Computed values

Q: What does DFT-r2SCAN give for Ga3B2Sb5 (Imm2)?
A: The formation enthalpy is 0.1 eV atom⁻¹.

Task: estimate the PET-MAD-S 1.6 (machine-learned potential) result for orthorhombic FrCs3Cl4 (Cmmm).
Answer: formation enthalpy -2.2 eV atom⁻¹

Task: estimate the DFT-HSE06 result for tetragonal TaAgAl (P4/nmm) (remark: doubtful: it includes the strain energy of another functional's geometry).
Answer: formation enthalpy -0.1 eV atom⁻¹

Q: What does r2SCAN+D3(BJ) give for orthorhombic CdAlInO4 (Imma)?
A: The formation enthalpy is -2.2 eV atom⁻¹.

Task: estimate the DFT-PBEsol result for ZrSi (Fm-3m).
Answer: formation enthalpy -0.7 eV atom⁻¹
When ZrSi (FeB type, Pnma) is measured, the formation enthalpy is -37 kcal/mol (298 K).

Task: estimate the PET-OMat-S (machine-learned potential) result for ZrTiRuN3 (P312).
Answer: formation enthalpy -1.0 eV atom⁻¹

Task: estimate the DFT (LDA) result for Pb2GeSn (Pmm2).
Answer: formation enthalpy 0.2 eV atom⁻¹

Task: estimate the DFT (LDA) result for hexagonal ScAl2 (P6/mmm).
Answer: formation enthalpy -0.5 eV atom⁻¹
Experimentally, ScAl2 (Fd-3m) has a formation enthalpy of -141.6 kJ/mol, or -0.4892 eV/atom (reaction calorimetry).

Task: estimate the DFT-PBEsol result for Sc3ZnAl2 (P4/mmm).
Answer: formation enthalpy -0.4 eV atom⁻¹

Q: What does BEEF-vdW give for triclinic Al7P4Sb2As (P1)?
A: The formation enthalpy is -0.4 eV atom⁻¹.

Task: estimate the r2SCAN+rVV10 result for Nb2CrCu (Fm-3m) (remark: doubtful: it includes the strain energy of another functional's geometry).
Answer: formation enthalpy 0.2 eV atom⁻¹

Q: What does DFT (LDA) give for tetragonal Ba2RuN2 (I4/mmm) (remark: doubtful: it includes the strain energy of another functional's geometry)?
A: The formation enthalpy is -0.5 eV atom⁻¹.

Q: What does DFT-HSE06 give for orthorhombic Hf2Zr2CN3 (Pmm2) (remark: doubtful: it includes the strain energy of another functional's geometry)?
A: The formation enthalpy is -1.7 eV atom⁻¹.

Q: What does DFT-r2SCAN give for rhombohedral ScCdInO4 (R3m)?
A: The formation enthalpy is -2.3 eV atom⁻¹.

Q: What does DFT-r2SCAN give for rhombohedral CdSrBiAsO6 (R3)?
A: The formation enthalpy is -1.7 eV atom⁻¹.

Task: estimate the DFT-r2SCAN result for SrCuF4 (I4/mcm).
Answer: formation enthalpy -3.1 eV atom⁻¹

Q: What does rMS-RPBEl give for orthorhombic W3Ta (Ama2) (remark: doubtful: it includes the strain energy of another functional's geometry)?
A: The formation enthalpy is 0.0 eV atom⁻¹.

Q: What does DFT-HSE06 give for tetragonal Ti4WPd3 (P4/mmm)?
A: The formation enthalpy is -0.4 eV atom⁻¹.

Task: estimate the DFT-PBEsol result for tetragonal Ca3MgRh4N4 (I4/mmm).
Answer: formation enthalpy -0.6 eV atom⁻¹

Task: estimate the DFT-PBEsol result for rhombohedral CuAlSi2O6 (R32).
Answer: formation enthalpy -2.2 eV atom⁻¹

Task: estimate the r2SCAN+D3(BJ) result for trigonal TiMoSSe3 (P3m1).
Answer: formation enthalpy -1.0 eV atom⁻¹

Q: What does N12 give for triclinic BiSbNb2O8 (P-1) (remark: doubtful: it includes the strain energy of another functional's geometry)?
A: The formation enthalpy is -2.1 eV atom⁻¹.

Task: estimate the WC result for rhombohedral AgInTe2 (silver indium ditelluride) (R3m) (remark: doubtful: it includes the strain energy of another functional's geometry).
Answer: formation enthalpy -0.1 eV atom⁻¹
In experiments on AgInTe2 (I-42d), the formation enthalpy is -115.1 kJ/mol (powder, 298 K, solid-state EMF at 420-489 K).

Task: estimate the DFT-PBEsol result for PtAu2Cu9 (P-3m1).
Answer: formation enthalpy -0.1 eV atom⁻¹

Q: What does optB86b-vdW give for monoclinic Os2Se5 (C2/m) (remark: doubtful: it includes the strain energy of another functional's geometry)?
A: The formation enthalpy is 0.2 eV atom⁻¹.

Q: What does r2SCAN+rVV10 give for MgZnIn4O8 (F-43m)?
A: The formation enthalpy is -2.0 eV atom⁻¹.

Q: What does DFT-PBEsol give for cubic Zr2MoCu (Fm-3m)?
A: The formation enthalpy is -0.1 eV atom⁻¹.

Task: estimate the BEEF-vdW result for rhombohedral Lu2Sc3AgSe8 (R3m).
Answer: formation enthalpy -1.5 eV atom⁻¹

Q: What does DFT-r2SCAN give for tetragonal KScO2 (P4/nmm)?
A: The formation enthalpy is -3.0 eV atom⁻¹.

Task: estimate the DFT-r2SCAN result for Sn3Si3GeC3 (Cm).
Answer: formation enthalpy 0.4 eV atom⁻¹

Q: What does DFT-r2SCAN give for ScAgCuZn (F-43m)?
A: The formation enthalpy is -0.2 eV atom⁻¹.

Task: estimate the DFT-HSE06 result for tetragonal RbKCdTe2 (I-4m2).
Answer: formation enthalpy -0.8 eV atom⁻¹